First-principles data

Formula	Symmetry	Case	Method	Result	observed
wurtzite ZnS	P63mc	-1% biaxial strain in the (10-10) plane	PET-OMAD-S (machine-learned potential)	mean lattice thermal conductivity at 300 K 42.05 W/(m K); lattice thermal conductivity across the c axis at 300 K 41.66 W/(m K); lattice thermal conductivity along the c axis at 300 K 42.85 W/(m K); mean lattice thermal conductivity at 300 K with a single isotope of each element 48.49 W/(m K)	unstrained ZnS (F-43m): thermal conductivity = 27 W/(m K) (m-ZnS grade); unstrained ZnS (wurtzite, P63mc): thermal conductivity = 27 W/(m K) (in the basal plane); unstrained ZnS (zincblende, F-43m): thermal conductivity = 0.26 W/(cm K), or 26 W/(m K) (300 K)
MgTe	F-43m	+2.4% uniaxial strain along [001], other dimensions held	r²SCAN	calculated smallest direct gap 2.955 eV	unstrained MgTe (F-43m): band gap = 3.6 eV
MgSrSi	Pnma, orthorhombic	-	N12	volume 23.5 Å³/atom	-
ZnMg$_3$Si$_2$	Pn$\bar{3}$m, cubic	-	LDA	formation energy -0.04 eV/atom	-